DFT results

Compound  Space group  Case  expt.  Functional  Result
Mg3HgSe4  P-43m  -  -  DFT-PBEsol  ε(0) 9.8
alpha-cristobalite GeO2  P41212  under biaxial strain of -1.5% in the (100) plane  unstrained GeO2 (P42/mnm): volume 9.26 Å³/atom (diffraction)  MACE-MPA-0 (machine-learned potential)  mean atomic volume 15.7 Å³/atom
Al4P2AsSb  Pmm2  -  -  GFN1-xTB (tight binding)  isotropic aggregate VS 2.898 km s⁻¹; Debye characteristic temperature from elastic data 343.7 K
Sc3SiTe2  Immm  -  -  SCAN  DOS near EF (about ±0.2 eV) 0.394 states/eV per atom
Y2ScGaN4  R3m  -  -  DFT-HSE06  computed energy gap 1.55 eV
SrZnCdF6  P312  +2% biaxial strain in the (0001) plane  -  MN15  computed smallest direct gap 8.467 eV; E_strained − E_unstrained 2.431 meV per atom; average in-plane normal stress (+ tensile, − compressive) 1.411 GPa
Al5As4Sb  I-4m2  -  -  DFT-PBEsol  G_VRH 36.59 GPa; isotropic Young's modulus in the Voigt–Reuss–Hill (VRH) scheme 93.05 GPa; elastic tensor component C11 124.5 GPa; elastic tensor component C12 28.47 GPa; elastic tensor component C13 51.25 GPa
Zn3CdSe2Te2  R3m  uniaxial [11-20] strain of +0.75%  -  DSH  computed smallest direct gap 1.180 eV